Y2Sc2CAs2 (I4/mmm) was studied in PBEsol, where its resistivity at 300 K equals 96.5 μΩ cm.

Mo2IrNi (I4/mmm) was studied in r2SCAN, where its resistivity at 300 K equals 27.9 μΩ cm.

Within PBEsol, Ba3La (I4/mmm) is found to have a resistivity at 300 K of 49.1 μΩ cm.

BaPt2Ni (R-3m) was studied in PBEsol, where its resistivity at 300 K equals 13.5 μΩ cm.

YZnSi (I41md) (on the lattice of LaZnSi) was studied in r2SCAN, where its resistivity at 300 K equals 43.8 μΩ cm.

AgAl5 (C2/m) was studied in r2SCAN, where its resistivity at 300 K equals 6.3 μΩ cm.

Within r2SCAN, Y3Ag2In (P4/mmm) is found to have a resistivity at 300 K of 39.0 μΩ cm.

Within PBEsol, ScAg5Si (P4/mmm) (on the lattice of ScPt5Si) is found to have a resistivity at 300 K of 11.9 μΩ cm.

MgPdZn2 (I4/mmm) was studied in PBEsol, where its resistivity at 300 K equals 7.1 μΩ cm.

Within PBEsol, HfTiTaSn (P4mm) is found to have a resistivity at 300 K of 34.8 μΩ cm.

Within r2SCAN, TiNiAl2 (Cmcm) (on the lattice of ScNiAl2) is found to have a resistivity at 300 K of 69.9 μΩ cm.

V7Cu (Im-3m) was studied in r2SCAN, where its resistivity at 300 K equals 56.4 μΩ cm.

Within r2SCAN, cubic LaH2 is found to have a resistivity at 300 K of 21.6 μΩ cm. Experiment gives it a resistivity of 30 μΩ cm (295 K).

Within r2SCAN, TiPtRhZn (I-4m2) (fixed TiPtNiZn cell) is found to have a resistivity at 300 K of 9.0 μΩ cm.

In3NAsSb (P3m1) (+1% [1-100] uniaxial strain, lateral dimensions fixed) was studied in PBEsol (remark: doubtful), where its resistivity at 300 K equals 110.6 μΩ cm.

Hf2GaC (P6_3/mmc) was studied in PBEsol, where its resistivity at 300 K equals 17.4 μΩ cm.